{"formula": "cubic RbFeCl3 (rubidium iron chloride)", "sg": "#221", "case": "under uniaxial strain of -0.75% in the [001] direction", "xc": "DFT (r2SCAN)", "remark": "doubtful: the cell isn't fully relaxed", "electronic DOS in a window of about ±0.4 eV centered on the Fermi energy [states/eV per atom]": 0.339, "largest local spin magnetic moment μ_spin [Bohr magnetons]": 3.519, "strain energy [meV atom⁻¹]": -40.38, "axial stress under uniaxial loading (tensile positive) [GPa]": -0.345, "expt.": "unstrained RbFeCl3 (P63/mmc): ordered moment = 2 μB (for Fe, 1.6 K, neutron powder diffraction)"}
{"formula": "triclinic V2MoSe6 (vanadium molybdenum selenide)", "sg": "#2", "case": "C2/m ordering", "xc": "HSE06+D3(BJ)", "electronic DOS in a window of about ±0.4 eV centered on the Fermi energy [states/eV per atom]": 0.226}
{"formula": "Cr8N", "sg": "P42/mnm", "xc": "DFT (PBEsol)", "electronic DOS in a window of about ±0.4 eV centered on the Fermi energy [states/eV per atom]": 0.978, "shear modulus (VRH average) [GPa]": 121.3, "VRH-averaged elastic modulus E [GPa]": 318.4, "C11 [GPa]": 434.4, "C12 [GPa]": 237.8, "C13 [GPa]": 178.6}
{"formula": "trigonal ordered Sn1.25Si0.75Pb", "sg": "#156", "case": "pressurized to 0.5 GPa", "xc": "LAK", "electronic DOS in a window of about ±0.4 eV centered on the Fermi energy [states/eV per atom]": 0.170}
{"formula": "MnRu2Ga", "sg": "R-3m", "case": "+1.5% biaxial strain in the (10-10) plane", "xc": "MS-PBEl", "electronic DOS in a window of about ±0.4 eV centered on the Fermi energy [states/eV per atom]": 0.485, "largest local spin magnetic moment μ_spin [Bohr magnetons]": 2.757}
{"formula": "tetragonal intermetallic MnIr3", "sg": "#139", "case": "FM configuration", "xc": "hybrid DFT (HSE06)", "electronic DOS in a window of about ±0.4 eV centered on the Fermi energy [states/eV per atom]": 0.530, "DOS spin polarization near EF [%]": 15.43, "largest local spin magnetic moment μ_spin [Bohr magnetons]": 3.994}
{"formula": "orthorhombic AgInS (silver indium sulfide)", "sg": "#46", "case": "in the AgAuS lattice", "xc": "r²SCAN+D3(BJ)", "electronic DOS in a window of about ±0.4 eV centered on the Fermi energy [states/eV per atom]": 0.325}
{"formula": "monoclinic Nb4Mo2Si3Ge", "sg": "#8", "xc": "HISS", "electronic DOS in a window of about ±0.4 eV centered on the Fermi energy [states/eV per atom]": 0.442}